{"formula": "orthorhombic Co2FeTi2", "sg": "Immm, no. 71", "case": "ε_[001] = +1%, uniaxial", "xc": "PBEsol", "magnetic moment [μB per atom]": 0.3}
{"formula": "orthorhombic Co7Ni2", "sg": "Immm, no. 71", "case": "biaxial ε_∥ = +2%, (100) plane", "xc": "N12", "magnetic moment [μB per atom]": 1.4}
{"formula": "TaMoCo3Al3", "sg": "Pmm2", "xc": "AM05", "magnetic moment [μB per atom]": 0.2}
{"formula": "tetragonal CuUP2", "sg": "I4/mmm, no. 139", "xc": "PBEsol+SOC", "remark": "doubtful", "magnetic moment [μB per atom]": 0.3, "experiment": "saturation moment per atom = 0.245 μB (single crystal, magnetisation)"}
{"formula": "cubic GaMnPd2", "sg": "Fm-3m, no. 225", "xc": "LDA", "magnetic moment [μB per atom]": 1.0}
{"formula": "hexagonal BiAuEu", "sg": "P6_3/mmc, no. 194", "xc": "OFR2", "magnetic moment [μB per atom]": 2.3}
{"formula": "orthorhombic IrMoNb2O8", "sg": "Imm2, no. 44", "xc": "LDA", "magnetic moment [μB per atom]": 0.0}
{"formula": "cubic PbU", "sg": "Pm-3m, no. 221", "xc": "rVV10", "magnetic moment [μB per atom]": 1.7}